Calculated properties

monoclinic Y2Hf2N3 [C2/m] / r2SCAN meta-GGA / shear modulus G 113 GPa / Young's modulus 277 GPa
Mn5B6 [Cmmm] / r2SCAN meta-GGA / density ρ 6.24 g/cm^3 / signed distance to the hull of all other phases (positive above) 17 meV/atom / cohesive energy Ec 5.26 eV/atom / D(EF) 0.29 per eV per atom
CaSnO3 [Pnma] / HSE06 hybrid DFT / calculated E_gap 4.23 eV [experiment: band gap = 4.6 eV (powder, diffuse reflectance)]
tetragonal HfNi2Si2 (104) [I4/mmm], treated as non-magnetic / r2SCAN meta-GGA / γ_surf 1.97 J/m²
monoclinic Ba24Sr11ZnO36 [Pm] / r2SCAN0 / ΔHf -2.75 eV/atom
monoclinic Pb4(CO3)Cl6·H2O [P2_1/m] / HSE06 hybrid DFT / calculated E_gap 4.55 eV
orthorhombic La3OsO7 [Cmcm] / r2SCAN meta-GGA / magnetization M 0.00 μB per atom
tetragonal Ti3Ge2 (211) [P4/mbm] / DFT (PBEsol) / E_vac − EF 4.13 eV